compound; space group; case; theory; remark; result; measured
Ni3Au3InSn; Pmm2; -; SCAN; -; net spin moment 0.2 μB per atom; -
SnReSe4; P3m1; P = 4 GPa; rev-vdW-DF2; -; volume per atom 22 Å^3/atom; -
V2MoRu; Fm-3m; -; MACE-MPA-0 (machine-learned potential); -; frequency of the lowest Γ-point optical mode (negative values denote imaginary frequencies) 185.7 cm^-1; -
ZrSnS4; -; 2D sheet, in-plane uniaxial ε = +2.4%, ⊥ shortest lattice translation, other dimensions kept constant; rev-vdW-DF2; -; electron affinity 6.6 eV; -
Cd2ZnTe3; Imm2; -; PET-OMAD-S+D3(BJ) (machine-learned potential); -; volume per atom 31 Å^3/atom; -
Ti2SSe3; -; 2D sheet, uniaxial strain of +0.75% in the sheet plane, transverse to the shortest primitive vector; GFN1-xTB (tight binding); -; computed energy gap 0.0 eV; -
Al2CO; P-6m2; P = 6 GPa; SevenNet-0+D3(BJ) (machine-learned potential); -; frequency of the lowest Γ-point optical mode (negative values denote imaginary frequencies) 275.1 cm^-1; -
HgZn3Se2Te2; Pmm2; +0.5% [100] uniaxial strain; GGA-PBEsol; -; computed direct band gap 0.280 eV; -
LiCuS; P6_3/mmc; (0001) biaxial strain, ε = +3%; GGA-PBE; -; volume per atom 16 Å^3/atom; -
HfZr2TiS8; P-4m2; -; GGA-PBE; -; computed energy gap 0.4 eV; -
MnP-type PtGe; Pnma; -; r2SCAN meta-GGA; doubtful: it includes the strain energy of another functional's geometry; ΔE_f -0.5 eV/atom; formation enthalpy -0.47 eV per atom (by direct synthesis calorimetry)
ZrMoS4; P-6m2; -; DFT-LDA; -; volume per atom 19 Å^3/atom; -
MoReS2Te2; P3m1; -; PBE+D3(BJ); -; "unit-cell edge length a 3.282 Å; c-axis length 25.97 Å; density 8.245 g/cm3; average nearest-neighbor distance 2.531 Å; distance from molybdenum to the closest atom in its first coordination shell 2.430 Å; distance from molybdenum to the furthest atom in its first coordination sphere 2.689 Å"; -
AuSi2N3; Cmc2_1; (100) biaxial strain, ε = -1.2%; r2SCAN meta-GGA; -; "strain energy 3.909 meV/atom; average in-plane normal stress (+ tensile, − compressive) -4.473 GPa"; -
Co3NiSiPb; P3m1; -1% uniaxial strain along [0001]; GGA-PBE; -; "density of electronic states g(E) within roughly 0.2 eV on either side of the Fermi level 1.191 states/eV per atom; spin polarization near the Fermi level -45.96 %; maximum spin magnetic moment on a single atom 0.888 Bohr magnetons"; -
ZrTaNbVC4; R3m; -; PET-OMat-S (machine-learned potential); -; frequency of the lowest Γ-point optical mode (negative values denote imaginary frequencies) 98.84 cm^-1; -